Calculations on NiAs-type RhBi (P63/mmc) with CHGNet 0.3.0 (machine-learned potential) yield a volume of 21.5 Å³/atom. Experiment gives it a volume of 20.55 Å³/atom (diffraction).